{"compound": "theta-alumina", "method": "DFT-r2SCAN", "V/N [Å³/atom]": 9.4, "lab value": "volume = 9.37 Å³/atom (diffraction)"}
{"compound": "ErZrTi2P2", "space_group": "I4mm", "method": "HSE12s", "remark": "doubtful", "V/N [Å³/atom]": 17.5}
{"compound": "Pb4SSe2Te", "space_group": "R3m", "method": "GFN1-xTB (tight binding)", "V/N [Å³/atom]": 26.3}
{"compound": "ZnSe", "space_group": "P6222", "method": "Stillinger-Weber (force field)", "V/N [Å³/atom]": 21.6, "lab value": "ZnSe (F-43m): volume = 22.76 Å³/atom (diffraction)"}
{"compound": "Au4SnSiBi4", "space_group": "Pm", "method": "DFT-PBEsol", "V/N [Å³/atom]": 25.1}
{"compound": "MgGaTlSe2Te2", "space_group": "C2", "method": "DFT-HSE06", "V/N [Å³/atom]": 31.1}
{"compound": "gamma-germanium nitride", "method": "rMS-RPBEl", "V/N [Å³/atom]": 10.1}
{"compound": "SrAgIn", "space_group": "Imm2", "system": "(001) plane strained biaxially by -1.5%", "method": "DFT-HSE06", "V/N [Å³/atom]": 27.7}
{"compound": "MgPd5", "space_group": "Cmmm", "system": "pressure: 1.5 GPa", "method": "vdW-DF-cx", "V/N [Å³/atom]": 14.7}
{"compound": "HgGaSe", "space_group": "P-6m2", "method": "DFT-PBEsol", "V/N [Å³/atom]": 26.5}
{"compound": "lanthanum(III) selenide", "space_group": "R-3c", "method": "AM05", "V/N [Å³/atom]": 32.7}
{"compound": "InScAl3N5", "space_group": "R3m", "system": "[0001] axis strained uniaxially by +2.4%", "method": "MACE-MPA-0 (machine-learned potential)", "V/N [Å³/atom]": 12.7}